## monoclinic zinc tungstate, +2% [010] uniaxial strain
AM05 results
average volume per atom: 11.1 Å³/atom
experiment: unstrained ZnWO4 (P2/c): volume = 11.03 Å³/atom (diffraction)

## L12 TaCo3 (Pm-3m), +1.5% biaxial strain in the (001) plane
EAM (force field) results
lowest optical phonon frequency at Γ (imaginary shown as negative): 150.8 cm-1